Compound  Space group  System  Theory  Remark  Calculated band-gap energy [eV]  experiment
WMoS4  -  sheet  DFT-PBE  -  1.70  -
ordered AlP0.75As0.25  R3m, No. 160  -3% uniaxial strain along [1-100]  DFT-HSE06  -  1.66  -
ZnTe  F-43m  -  HSE06@PBE  -  2.20  band gap 2.25 eV (zinc blende)
HfO2  Pca21  -  LAK  -  5.11  HfO2 (amorphous): band gap 5.7 eV (electron energy loss spectroscopy)
M'-YTaO4  P2/c, No. 13  -  DFT-PBE  -  4.11  band gap 5.1 eV (powder, absorption edge and luminescence excitation)
PtNiGe2  Pmn21, No. 31  +1% biaxial strain in the (001) plane  DFT-PBEsol  -  0.00  -
PtS2  -  sheet  DFT-HSE06  -  2.64  -
Nb2CrSi6  C222  -  DFT-PBE  -  0.00  -
Na2GaAlO4  P-3m1, No. 164  -  DFT-HSE06  -  2.75  -
TeCrO6  Pm  on the lattice of WCrO6  LDA+U  -  0.61  -
ordered Al0.25Ga0.75N  Pm, No. 6  -  HSE06@PBE  -  3.73  Al0.25Ga0.75N (alloy, amorphous): optical gap 4.1 eV (film, from transmission cutoff near 300 nm, UV-visible transmission)
Ba2ZrTiO6  Fm-3m, No. 225  +0.5% uniaxial strain along [110]  DFT-PBE  -  2.24  unstrained Ba2ZrTiO6 (alloy, Pm-3m): band gap 3.3 eV (diffuse reflectance)
WC-type NbN  -  +3.6% shear strain between [1-100] and [11-20]  optB88-vdW  -  0.00  unstrained NbN (phase not stated): band gap 0 eV (a metal, no gap)
FeAlO3  R-3, No. 148  -  DFT-PBEsol  -  0.85  -
Ge5Sn  I-4m2, No. 119  -  TPSS  -  0.00  -
ordered In0.5Al0.5N  Pmn21, No. 31  +3% biaxial strain in the (001) plane  DFT-PBE  -  0.93  In0.5Al0.5N (alloy, wurtzite, P63mc): optical gap 2.56 eV (film, sputtered on sapphire, degenerate n-type 10^20-10^21 cm-3, Burstein-Moss shifted)
RuCo5  C2/m, No. 12  -  LDA (VWN)  -  0.00  -
wurtzite CuI  -  -  DFT-PBE  -  1.33  CuI (sphalerite, F-43m): band gap 2.95 eV (298 K, direct)
LaYO3  P-3m1, No. 164  -  HSE06@PBE  -  5.68  -
O3-NaCrO2  R-3m, No. 166  -  DFT-PBEsol  not the ground state  1.17  -
PdAu4Cu3Sn4  C2/m, No. 12  -1.2% uniaxial strain along [001]  DFT-PBE  -  0.00  -
SnPbSSe  -  sheet  WC  -  0.86  -
K2Li8NbSbO10  P1, No. 1  -  DFT-HSE06  -  5.38  -
Li2CdSnS4  Pmn21, No. 31  -1.5% biaxial strain in the (010) plane  DFT-PBE  -  1.96  unstrained Li2CdSnS4 (Pmn21): band gap 3.26 eV (powder, diffuse reflectance)
ordered Mg0.5Zn0.5O  Pmn21, No. 31  -3% uniaxial strain along [010]  GW (G0W0 from PBE)  -  3.50  Mg0.5Zn0.5O (alloy, P63mc): band gap 4.5 eV (film)
BaSnS3  P63/mmc, No. 194  -  DFT (LDA)  -  0.16  -
MgZnIn4N4F4  F-43m  on the lattice of MgZnSc4N4F4  DFT-PBE  -  0.00  -
MgCd5Se3Te3  P3m1, No. 156  +1% uniaxial strain along [0001]  DFT (LDA)  doubtful: the gap is so narrow that the bands may be crossed or inverted  0.13  -
YAlO3  Imma, No. 74  -  PBE0@PBE  -  7.03  -
MgCd2PAs  P3m1, No. 156  +3.6% uniaxial strain along [11-20], other dimensions held  WC  -  0.00  -
Cu2NiSn  F-43m  at 15 GPa  DFT-r2SCAN  -  0.00  -
In2GaAlO6  P-6m2, No. 187  +3% uniaxial strain along [11-20], other dimensions held  HSE06+D3(BJ)-ATM  -  3.50  -